First-principles data

| formula | space group | case | measured | method | result |
|---|---|---|---|---|---|
| BaCa$_{2}$ScO$_{4}$F | I4/mcm | - | - | r2SCAN meta-GGA | m$_{e}$* 0.88 m0 |
| C$_{20}$H$_{16}$Br$_{2}$ | P$\bar{1}$ | pressure: 4.5 GPa | - | HSE06+D3 | calculated band gap 3.8 eV |
| half-Heusler NiMnSb | F$\bar{4}$3m | +1.5% (001) biaxial strain | unstrained NiMnSb (F-43m): ordered moment = 3.85 μB (for Mn, XMCD sum rules) | r2SCAN meta-GGA | density of states within about 0.2 eV of the Fermi energy 0.274 states/eV per atom; avg. Fermi velocity v$_{F}$ 7.930 10⁵ m/s; spin polarisation near the Fermi level 61.17 %; highest spin magnetic moment among all atomic sites 3.915 μB |
| LaGdGeN2O2 | P3m1 | - | - | PBEsol+SOC | highest spin magnetic moment among all atomic sites 6.736 μB; highest atom-resolved orbital moment m$_{L}$ in absolute value 0.015 μB |
| Au$_{2}$SO$_{3}$ | P2$_{1}$/c | - | - | HSE06 hybrid DFT | calculated band gap 2.5 eV |
| Zn$_{5}$SeTe$_{4}$ | I$\bar{4}$ | - | - | MACE-MPA-0 (machine-learned potential) | bulk modulus K 47 GPa |
| ruthenium metal (Ru) | R$\bar{3}$m | - | Ru (P63/mmc): volume = 13.55 Å³/atom (diffraction) | r2SCAN meta-GGA | cell volume per atom 14 Å3/atom |
| CuNiAl$_{12}$ | R$\bar{3}$ | - | - | DFT-LDA | density of states within about 0.4 eV of the Fermi energy 0.395 states/eV per atom |
| LaSc3O6 | R-3 | - | - | MACE-MPA-0 (machine-learned potential) | minimum optical phonon frequency ω$_{min}$ at the Γ point (imaginary modes negative) 70.06 1/cm |
| TaPt$_{2}$S$_{4}$Te$_{2}$ | C2/m | +1.5% (001) biaxial strain | - | HSE06 hybrid DFT | calculated band gap 0.0 eV |
| Ba3FeSn2O9 | P-3m1 | +1.6% uniaxial strain along [11-20], other dimensions held | - | r2SCAN meta-GGA | calculated band gap 0.0 eV |
| PdCo3GeSi3 | R3 | at 5 GPa | - | DFT (PBEsol) | density of states within about 0.2 eV of the Fermi energy 0.433 states/eV per atom |
| NbW8 | I4/mmm | - | - | OFR2 | density of states within about 0.2 eV of the Fermi energy 0.411 states/eV per atom |
| Cu$_{2}$Cr$_{3}$SbSe$_{8}$ | R$\bar{3}$m | parallel spin alignment | - | HSE06 hybrid DFT | calculated band gap 0.0 eV |
| Ag$_{3}$TlGa$_{2}$Te$_{6}$ | I$\bar{4}$ | - | - | DFT (PBEsol) | elastic stiffness coefficient c$_{44}$ 21.23 GPa; Hill-averaged Poisson ratio 0.346; polycrystalline longitudinal sound velocity 3.236 km s⁻¹; polycrystalline transverse sound velocity 1.569 km s⁻¹; θ$_{D}$ from the mean sound velocity 166.7 K |
| Ge$_{2}$H$_{6}$Cl$_{5}$SeTa | Cmc2$_{1}$ | - | - | PBEsol0+SOC | calculated minimum direct band gap 4.146 eV |